Calculations on TaPt4Al5 (space group P4/mmm) with HSE yield a computed band gap of 0.0 eV.

Calculations on Mn3IrRhSe8 (space group Cm) with vdW-DF (remark: not the ground state) yield a computed band gap of 0.0 eV.

With SCAN+rVV10, we obtain for Fe3Ni2 (space group R-3m, #166) a computed band gap of 0.0 eV.

Calculations on Fe2CoPt3 (space group Cmmm, #65) with GGA-PBEsol yield a computed band gap of 0.0 eV.

Calculations on ordered HfSi0.5Ge0.5 (space group Fm-3m, #225) (P = 12 GPa) with PBEsol+SOC yield a computed band gap of 0.0 eV.

With HSE, we obtain for MgPb3S2SeTe (space group I4mm, #107) (+1.6% [110] uniaxial strain, lateral dimensions fixed) a computed band gap of 1.2 eV.

Calculations on ordered MgS0.5Se0.5 (space group C2/c, #15) with HSE06@PBE yield a computed band gap of 3.1 eV.

With GGA-PBEsol, we obtain for SnHg3S4 (space group I-42m, #121) a computed band gap of 0.4 eV.

Calculations on TiSn2S3Se3 (space group R3, #146) with r2SCAN+rVV10 yield a computed band gap of 0.3 eV.

Calculations on Xe (space group P6_3/mmc, #194) ((0001) biaxial strain, ε = -2.4%) with HISS yield a computed band gap of 7.8 eV. In experiments on unstrained Xe (solid, Fm-3m), the band gap is 9.33 eV.

Calculations on TiMo3Se5Te3 (space group Cm, #8) with LDA yield a computed band gap of 0.0 eV.

With GGA-PBEsol, we obtain for Pb2SnZn2Se5 (space group I4mm, #107) a computed band gap of 0.0 eV.

Calculations on La3FeIn (space group Pm-3m) with r2SCAN-L yield a computed band gap of 0.0 eV.

Calculations on Rb5AgO2Se (space group P4/mmm) (on the lattice of Rb5AgO2Te) with r2SCAN-L yield a computed band gap of 1.3 eV.

With HSE, we obtain for Lu3YO6 (space group R-3) (on the lattice of Lu3ScO6) a computed band gap of 5.7 eV.

With HSE06+D3(BJ), we obtain for C14H9I (space group Pnma, #62) (P = 1.5 GPa) a computed band gap of 3.3 eV.

With r²SCAN, we obtain for Ba3In2O6 (space group I4/mmm, #139) (under uniaxial strain of -0.75% in the [100] direction) a computed band gap of 1.4 eV. When unstrained Ba3In2O6 (tetragonal, I4/mmm) is measured, the band gap is 2.8 eV (powder).

Calculations on B2 IrAl (space group Pm-3m, #221) ((111) biaxial strain, ε = +1.5%) with GW (G0W0@PBE) yield a computed band gap of 0.0 eV.

With HISS, we obtain for MgCd3ZnS3Se2 (space group P1, #1) (P1 site ordering, fraction of unlike pairs = 45%) a computed band gap of 2.6 eV.

Calculations on V3Ge (space group Pm-3n, #223) (fixed V3Sn cell) with LDA yield a computed band gap of 0.0 eV. Experiment gives unstrained V3Ge (A15, Pm-3n) a band gap of 0 eV (a metal, no gap).

With GLLB-SC, we obtain for Fe3AlInSi3 (space group P-1, #2) ((001) biaxial strain, ε = +2%) a computed band gap of 0.3 eV.

With r2SCAN-L, we obtain for WN (space group P6_3/mmc, #194) a computed band gap of 0.0 eV.

Calculations on PbMn2S6 (space group P-31m, #162) with GGA-PBEsol (remark: not the ground state) yield a computed band gap of 0.0 eV.

With HSE, we obtain for WZ InP a computed band gap of 1.5 eV. When InP (P63mc) is measured, the band gap is 1.42 eV (nanostructure, 300 K, photoluminescence).

With r²SCAN, we obtain for TiMo2 (space group P6_3/mmc, #194) (fixed TiCr2 cell) a computed band gap of 0.0 eV.

With EV93, we obtain for CuHg2AlTe4 (space group Pmn2_1, #31) (under uniaxial strain of -3% in the [100] direction) a computed band gap of 0.4 eV.

With r²SCAN, we obtain for Zn2SnPbAs2Sb2 (space group C2, #5) a computed band gap of 0.0 eV.

With HSE, we obtain for cubic BaNbO3 (P = 3 GPa) a computed band gap of 0.0 eV.

Calculations on SrGe2I6 (space group C2/m, #12) with r²SCAN yield a computed band gap of 2.5 eV.

Calculations on Co4PdMn (space group Cm) with HSE yield a computed band gap of 0.0 eV.

With r2SCAN+rVV10, we obtain for Cu2SnC2 (space group Imm2, #44) a computed band gap of 0.0 eV.

Calculations on TiNb3B4 (space group Pmm2, #25) with r2SCAN+D3(BJ)-ATM yield a computed band gap of 0.0 eV.